DFT-r2SCAN predicts that SrNb₂O₄ in Pmmn (without spin polarization) has a mean atomic volume of 13.4 Å³/atom.
DFT-PBEsol gives Ti₃Si₄ in Cmcm a mean atomic volume of 14.4 Å³/atom.
r2SCANh predicts that YBi₂₄Ga₇O₄₈ in Cm has an enthalpy of formation of -1.44 eV/atom.
r2SCAN+rVV10 predicts that the (100) surface plane of N₂SeS₂O₂ in C2/c has a valence band maximum below the vacuum level of 5.90 eV.
DFT-r2SCAN predicts that the (010) surface plane of Ti₃CuN in Cmcm has a γ_surf of 2.14 J/m^2.
DFT-r2SCAN gives the (130) surface plane of tetragonal Nb₃Si a work function Φ of 3.89 eV.
HSE06 without dispersion (on r2SCAN+D4's structures) predicts that LiAgCl₄ in C2/c (scheme: MBD-FI, parts: layers) has an exfoliation energy E_exf at the HSE06 level with no vdW term of -1.9 meV/Å².
a hydrogen-like model (on r2SCAN's band mass) gives the point defect Cd_Al in Ga₇AlAs₈ in F4̄3m (remark: a hydrogen-like estimate) an EA − EV of 0.04 eV and a deepest defect level measured from the nearest band edge of 0.04 eV.
DFT-r2SCAN gives the (001) surface plane of CaO₂ in I4/mmm a valence band maximum below the vacuum level of 5.63 eV.
DFT-r2SCAN gives La₂Hf₂O₇ in P2₁/c a net magnetic moment μ of 0.00 μB/atom.
DFT-r2SCAN gives AcTaO₄ in Cmc2₁ a ρ_calc of 9.17 g/cc, a ΔE vs. competing phases of -85 meV/atom and a cohesive energy of 7.31 eV/atom.
the study of a defect (r2SCAN, against HSE06's band edges) predicts that interstitial C in β-ZnP2 in P21/c has a ΔHf of the defect at EF = E_VBM + Eg/2 in its most favorable growth limit of 3.02 eV and an energy to form the interstitial from its elemental reservoir at a mid-gap Fermi level of 3.02 eV.
DFT-r2SCAN predicts that YGa in Pm-3m has a net magnetic moment μ of 0.00 μB/atom.
G₀W₀@r2SCAN gives InS in Pnnm an offset of the lowest direct bandgap above the fundamental bandgap in one-shot GW before excitonic corrections of 0.31 eV.
r2SCAN, against HSE06's band edges gives interstitial O in bixbyite In2O3 in Ia-3 a donor depth below Ec of 1.60 eV, an EA − EV of 2.37 eV and a deepest defect level measured from the nearest band edge of 1.00 eV.
r2SCAN+rVV10 predicts that Ag(C₄H₆N₂S)(NO₃) in P2₁ has a mean atomic volume of 10.7 Å³/atom.
DFT-r2SCAN gives HfNiBi in F-43m a bulk modulus K of 117 GPa.
an optimally tuned hybrid (PBE-based, with a spin-orbit correction) gives Ba₂InO₃F in P4/nmm a calculated smallest vertical gap minus fundamental gap at the optimally tuned hybrid level of 0.75 eV.
r2SCAN+rVV10 gives Cs6K3AlSb4 in P63/mmc a mean atomic volume of 42.5 Å³/atom. Experimentally, it has a volume of 43.50 Å³/atom (diffraction).
DFT-r2SCAN predicts that Ni₃₁Si in I4/mmm has a bulk modulus K of 220 GPa.
the study of a defect in HSE06 (with r2SCAN's lattice and size correction) predicts that interstitial Sr in Ca2WO5 in P21/c has a donor ionisation energy EC − ED calculated with HSE06 of 0.42 eV, a defect acceptor ionization energy EA − EV calculated with HSE06 of 3.89 eV and a distance of the deepest charge transition level from the closer band edge, calculated with HSE06 of 0.75 eV.
band alignment in G0W0 (on r2SCAN's bands) predicts that the (101̄4) surface plane of CaHfN₂ in R3̄m (atoms: as cut) has a G₀W₀ ionisation potential (IP) of 4.57 eV and an electron affinity from one-shot GW of 2.98 eV.
DFT-r2SCAN predicts that SrAg4Ga8 in I4/mmm has a CO adsorption energy using the regularized-restored SCAN (r²SCAN) functional of -0.38 eV and an E_ads(H) − E_ads(CO) (r²SCAN) of 0.29 eV.
r2SCAN+rVV10 gives GeSi₇ in P4̄3m a ρ_calc of 2.75 g/cc, a ΔE vs. competing phases of 4 meV/atom and a cohesive energy of 4.72 eV/atom.
DFT-HSE06 gives OsSn in P2₁3 a calculated energy band gap of 0.59 eV.
DFT-r2SCAN predicts that Na₂Ca₃Si₃O₁₀ in C2/c has a modulus of rigidity of 44 GPa and a tensile modulus of 113 GPa.
DFT-r2SCAN gives the (131) surface plane of Fe₅B₆ in Cmmm (without spin polarization) a work function Φ of 5.27 eV.
DFT-r2SCAN gives thortveitite-type Cd₂V₂O₇ a bulk modulus K of 95 GPa.
DFT-HSE06 predicts that BaLaCuTe₃ in Cmcm has a calculated minimum direct band gap of 1.64 eV and a calculated E_gap with SO coupling of 1.12 eV.
an optimally tuned hybrid (PBE-based) predicts that α-BaZn2As2 in Pnma has a tuned SR EXX fraction of 24.7 % and a quadratic spread of the Wannier function used to tune the functional of 4.05 Å².
DFT-HSE06 predicts that BaWO₄-II has a calculated energy band gap of 5.16 eV.
DFT-r2SCAN predicts that the (001) surface of LaBiSe in P4/nmm (remark: on (001), next to La and Se) has a H₂ dissociation barrier starting from the gas-phase molecule at the r2SCAN level of 1.79 eV, a H₂ dissociation barrier relative to the adsorbed molecule at the r2SCAN level of 1.90 eV, a r2SCAN saddle-point energy for H₂ dissociation of 1.79 eV and a r2SCAN final-state (FS) energy of H₂ split into neighbouring adsorbates of 1.76 eV.